Calculated properties

* rhombohedral BiNaSe<sub>2</sub> (R-3m, rhombohedral): LDA calculated minimum vertical band gap 1.067 eV
* Sr3Ti2SnO9 (P-3m1), -3.6% uniaxial strain along [11-20], other dimensions held: evGW@r²SCAN calculated minimum vertical band gap 5.672 eV
* tetragonal ordered Cs<sub>1.5</sub>Rb<sub>0.5</sub>Se (P-4m2, tetragonal), pressure: 0.5 GPa: HSE06 calculated minimum vertical band gap 2.699 eV
* α-cristobalite SiO<sub>2</sub>, (110)-plane biaxial strain: +1%: DD-r²SCANH calculated minimum vertical band gap 10.48 eV; vs observed: unstrained SiO2 (P42/mnm): optical gap = 8.75 eV (single crystal, 290 K, optical absorption threshold)
* cubic LuBa<sub>2</sub>SbO<sub>6</sub> (Fm-3m, cubic): HSE06 calculated minimum vertical band gap 5.359 eV
* tetragonal ordered AgIn<sub>0.5</sub>Ga<sub>0.5</sub>S<sub>2</sub> (I-4, tetragonal): HLE17 calculated minimum vertical band gap 1.708 eV
* tetragonal V<sub>2</sub>LuLaO<sub>8</sub> (I-4m2, tetragonal): r²SCAN+rVV10 calculated minimum vertical band gap 3.373 eV
* tetragonal SnSi<sub>5</sub> (I-4m2, tetragonal), uniaxial [110] strain of +3.6%: HSE06 calculated minimum vertical band gap 0.750 eV
* Ca4BaTe5 (I4/mmm): DD-RSH-CAM calculated minimum vertical band gap 2.553 eV
* Ni2In-type CaF<sub>2</sub> (P6<sub>3</sub>/mmc, hexagonal): r2SCAN calculated minimum vertical band gap 6.937 eV; vs observed: CaF2 (Fm-3m): smallest direct gap = 12.1 eV (far-UV reflectance)
* rhombohedral ordered Ga<sub>0.2</sub>Al<sub>0.8</sub>P<sub>0.4</sub>As<sub>0.6</sub> (R3m, rhombohedral): evGW@r²SCAN calculated minimum vertical band gap 2.809 eV
* tetragonal ordered Ba<sub>0.25</sub>Sr<sub>0.75</sub>HfO<sub>3</sub> (P4/mmm, tetragonal), keeping the BaSr<sub>3</sub>Ti<sub>4</sub>O<sub>12</sub> lattice: GW (G0W0 from r²SCAN) calculated minimum vertical band gap 5.794 eV
* tetragonal ordered Mg<sub>0.25</sub>Cd<sub>0.25</sub>Hg<sub>0.5</sub>S (I-42m, tetragonal), keeping the MgCdHg<sub>2</sub>Se<sub>4</sub> lattice: HSE06 calculated minimum vertical band gap 1.366 eV
* 1T-Sc<sub>2</sub>CCl<sub>2</sub> (P-3m1, trigonal): HSE06+D3(BJ) calculated minimum vertical band gap 1.990 eV
* cubic Ga<sub>2</sub>SrO<sub>4</sub> (Fd-3m, cubic): HSE06 calculated minimum vertical band gap 4.073 eV
* hexagonal MgCN<sub>2</sub> (P6<sub>3</sub>/mmc, hexagonal): HSE06 calculated minimum vertical band gap 5.421 eV